Formula, Space group, System, Functional, Remark, Result, experiment
cristobalite-type AlPO4, I-4, -3% biaxial strain in the (001) plane, HSE, -, strain normal to the (001) plane 1.328 %, -
WMoRh2, Pmmm, -, rev-vdW-DF2, doubtful, mean Fermi velocity 5.807 10⁵ m/s, -
intermetallic Nb2TaMo, "C2/m, No. 12", -, GGA-PBEsol, -, Poisson's ratio (Hill average) 0.398; longitudinal speed of sound in a polycrystal 4.893 km/s; transverse speed of sound in a polycrystal 2.017 km/s; elastic Debye temperature 264.9 K, -
CsAgPo, "P4/nmm, No. 129", biaxially strained by +2% in the (001) plane, CAM-B3LYP+SOC, -, calculated band gap 2.41 eV, -
strontium zinc platinum oxide SrZnPtO4, "P2/m, No. 10", -, r2SCAN+D3(BJ), -, formation energy -1.65 eV per atom, -
SC16 aluminum arsenide, -, in the unit cell of GaAs, r2SCAN+D4, -, calculated band gap 0.80 eV, "unstrained AlAs (zincblende, F-43m): band gap 2.15 eV (300 K, indirect, excitonic gap, photoluminescence)"
NbPt2, I4/mmm, -, PBEsol+DMFT, -, largest lasting moment of a d shell in the paramagnet 0.113 μB; largest instantaneous moment of a d shell 1.685 μB; mass enhancement of the quasiparticles 1.075, -
karelianite (vanadium sesquioxide), -, biaxially strained by -3.6% in the (10-10) plane, HSEsol, -, "largest spin moment on one atom 1.617 μB; energy relative to the unstrained cell 27.74 meV/atom; mean in-plane stress, positive in tension -12.61 GPa", unstrained V2O3 (R-3c): ordered moment 1.2 μB (for V)
RbH, Pm-3m, -, GGA-PBEsol, -, volume 21.8 Å³ per atom, "RbH (Fm-3m): volume 27.35 Å³/atom (298 K, diffraction)"
Li4OI2, I4/mmm, -, PET-OMAD-S (machine-learned potential), -, shear modulus (Hill average) 23.87 GPa; Young's modulus (Hill average) 55.58 GPa; elastic constant C11 52.37 GPa; elastic constant C12 21.25 GPa; elastic constant C13 16.09 GPa; elastic constant C33 40.10 GPa, -
silver scandium fluoride Ag2ScF5, "Immm, No. 71", -, PET-MAD-S 1.6 (machine-learned potential), -, volume 14.4 Å³ per atom, -
InAl3Sb4, P3m1, -, PBE0, without LO-TO splitting, highest zone-center phonon 330 cm⁻¹, -